DFT results

SrNb2O4 in Pbcm
functional: HSE06
theoretical E_gap: 1.89 eV

Y2ZrN3 in P-3m1
functional: PBEsol
theoretical E_gap: 0.00 eV

B3 BeSe
functional: DD-r2SCANH with spin-orbit coupling
theoretical E_gap: 3.93 eV
experimental value: band gap = 4.2 eV

Ba2Pb3O8 in C2/m
functional: r2SCAN
theoretical E_gap: 1.56 eV

Li3B3As2O9 in P21/c
functional: r2SCANh
theoretical E_gap: 5.37 eV

Tb3In5S12 in P21/m
functional: HSE06
remark: 4f levels left out
theoretical E_gap: 2.42 eV

SnP2Se3S3 in R3
functional: HSE06
theoretical E_gap: 1.52 eV

CuTaS3 in Pnma
functional: HSE06
theoretical E_gap: 1.15 eV
experimental value: band gap = 1.24 eV (photoluminescence)

BiTa2O6F in Imma
functional: HSE06
theoretical E_gap: 3.78 eV

Ag3InGa2Se6 in I-4
functional: HSE06
theoretical E_gap: 1.26 eV

TiGeO4 in Cmmm
functional: r2SCANh
theoretical E_gap: 2.64 eV

LiSnN in P63mc
functional: HSE06+D3
theoretical E_gap: 1.25 eV

Zn3PBr3 in Pm
functional: HSEsol
theoretical E_gap: 2.61 eV

chalcopyrite CdSiAs2 in I-42d
functional: DD-RSH-CAM with spin-orbit coupling
theoretical E_gap: 1.55 eV
experimental value: band gap = 1.55 eV (chalcopyrite)

RbAgGeF6 in P312
functional: HSE06 with spin-orbit coupling
theoretical E_gap: 4.87 eV

perovskite CaZrS3
functional: an optimally tuned hybrid with spin-orbit coupling
theoretical E_gap: 2.20 eV

Tl3BS3 in P21/m
functional: HSE06
theoretical E_gap: 1.50 eV

Si2(CN2)N2 in Aea2
functional: GW (G0W0 from r2SCAN)
theoretical E_gap: 7.21 eV

Sr4Al6WO16 in I-43m
functional: DD-RSH-CAM with spin-orbit coupling
theoretical E_gap: 7.73 eV

Sc3AlO6 in R-3
functional: DD-r2SCANH
theoretical E_gap: 7.42 eV

LiZr3In4 in I4/mmm
functional: r2SCAN+rVV10
theoretical E_gap: 0.00 eV

GaAlO2 in R-3m
functional: r2SCAN
theoretical E_gap: 0.00 eV

Ag2HgGeS4 in Pc
functional: DD-RSH-CAM with spin-orbit coupling
theoretical E_gap: 1.93 eV

Al2SnTe in I-42d
functional: r2SCAN
theoretical E_gap: 1.38 eV

Pb4SnS5 in R-3m
functional: HSE06
theoretical E_gap: 0.59 eV
experimental value: Pb0.8Sn0.2S (alloy, Pnma): band gap = 1.22 eV (295 K, diffuse reflectance)

Bi2OS2 in P4/nmm
functional: HSE06+D3
theoretical E_gap: 1.21 eV
experimental value: optical gap = 0.99 eV (from a Tauc plot that assumes a direct transition, at an unstated temperature, by diffuse reflectance, on a powder)

Ba3MoN3 in P63/m
functional: HSE06
theoretical E_gap: 0.00 eV

Mg2SnGeP4 in I-4
functional: HSE06
theoretical E_gap: 2.27 eV

Ba2La3Ti3NbO15 in P3c1
functional: HSE06
theoretical E_gap: 4.51 eV

Zn5SeS4 in I-4
functional: r2SCAN+rVV10
theoretical E_gap: 2.52 eV

Zn2TiON2 in Cmc21
functional: r2SCAN
theoretical E_gap: 2.33 eV

CsTeSe3 in P21/c
functional: G0W0 with spin-orbit coupling
theoretical E_gap: 1.50 eV